First-principles data

WC run on Cs₂F₆Pd (No. 225), +2% uniaxial strain along [111] finished: volume = 18.9 Å³/atom [expt.: unstrained Cs2F6Pd (Fm-3m): volume = 20.25 Å³/atom (diffraction)]
PET-OMAD-S (machine-learned potential) run on matlockite (ClFPb) (No. 129), at 6 GPa finished: volume = 18.2 Å³/atom [expt.: ClFPb (P4/nmm) at ambient pressure: volume = 20.40 Å³/atom (diffraction)]
rev-vdW-DF2 run on PbS₂Zn (No. 187), at 1.5 GPa finished: volume = 26.3 Å³/atom
vdW-DF-cx run on C₂HfO₈Ti (No. 119), at 1.5 GPa finished: volume = 8.8 Å³/atom
SevenNet-l3i5 (machine-learned potential) run on O₁₀SbTa₃ (No. 99) finished: volume = 19.1 Å³/atom
MEAM (force field) run on FeMnNi (No. 44), -1.2% biaxial strain in the (001) plane finished: volume = 11.6 Å³/atom
PBE+D3(BJ) run on Re₂S₇SeW₂ (No. 6) finished: volume = 17.4 Å³/atom
DFT-LDA run on AlO₄P (No. 4), -1.5% biaxial strain in the (010) plane finished: volume = 13.1 Å³/atom [expt.: unstrained AlO4P (P3121): volume = 12.89 Å³/atom (diffraction)]
GGA-PBEsol run on Cl₂Cs₂F₄Si (No. 139), +0.5% biaxial strain in the (110) plane finished: volume = 22.5 Å³/atom
r2SCAN meta-GGA run on NbO₆Pb₂Ti (No. 123) finished: volume = 12.8 Å³/atom
GGA-PBEsol run on PbSeSnTe (No. 11), +1.2% biaxial strain in the (100) plane finished: volume = 30.1 Å³/atom
GFN1-xTB (tight binding) run on Sn2Si5Ge (P3m1), +0.5% uniaxial strain along [11-20] finished: volume = 24.8 Å³/atom
MACE-MPA-0 (machine-learned potential) run on EuMnO₂ (No. 166), +2% biaxial strain in the (0001) plane (remark: not the ground state) finished: volume = 14.4 Å³/atom
GGA-PBEsol run on CN₄Ta₂W₃ (No. 187), -2% biaxial strain in the (11-20) plane finished: volume = 10.2 Å³/atom
GGA-PBE run on K₄P₂Zn (No. 166), +1% biaxial strain in the (0001) plane finished: volume = 34.7 Å³/atom [expt.: unstrained K4P2Zn (R-3m): volume = 34.53 Å³/atom (diffraction)]
DFT-LDA run on Ga₂Ge₂Te₅ (No. 164), +2.4% biaxial strain in the (0001) plane finished: volume = 26.1 Å³/atom
GGA-PBE run on AgAl (Cmmm) finished: volume = 17.3 Å³/atom [expt.: AgAl (R-3m): volume = 17.18 Å³/atom (diffraction)]
RPBE+D3 run on GaInSeTe (No. 160) finished: volume = 30.7 Å³/atom
Stillinger-Weber (force field) run on Cd2SSe (P3m1), +0.8% biaxial strain in the (10-10) plane finished: volume = 26.5 Å³/atom
GGA-PBEsol run on C₃NTi₄ (No. 221), -1.6% biaxial strain in the (001) plane finished: volume = 9.5 Å³/atom
DFT-LDA run on anatase-type ZrO2 (I41/amd) finished: volume = 14.0 Å³/atom [expt.: ZrO2 (P21/c): volume = 11.88 Å³/atom (diffraction)]
PET-OMAD-S (machine-learned potential) run on inverse spinel MgGa2O4 (Imma), +0.75% uniaxial strain along [001] finished: volume = 10.2 Å³/atom
PBE+U run on CrLi₂Na₆O₆ (No. 148) finished: volume = 11.8 Å³/atom
GFN1-xTB (tight binding) run on AsIn₂P (No. 115), at 2 GPa finished: volume = 26.4 Å³/atom
PBE+D3 run on periclase (MgO) finished: volume = 9.4 Å³/atom [expt.: volume = 9.35 Å³/atom (300 K, diffraction)]
rev-vdW-DF2 run on GeSe₂Sn (No. 36) finished: volume = 25.8 Å³/atom
r2SCAN meta-GGA run on O₆Pb₂TiZr (No. 38) finished: volume = 13.6 Å³/atom
PET-OMat-S+D3(BJ) (machine-learned potential) run on B₆N₅P (No. 187) finished: volume = 10.2 Å³/atom
GGA-PBEsol run on Li₈O₃S (No. 111) finished: volume = 14.0 Å³/atom
Tersoff (force field) run on GeSi₁₅ (No. 38), -2.4% biaxial strain in the (010) plane finished: volume = 19.5 Å³/atom
PET-OMat-S (machine-learned potential) run on CoSi (No. 62) finished: volume = 11.7 Å³/atom
GGA-PBEsol run on cubic perovskite AlO₃Y finished: volume = 10.0 Å³/atom [expt.: AlO3Y (P63/mmc): volume = 12.34 Å³/atom (diffraction)]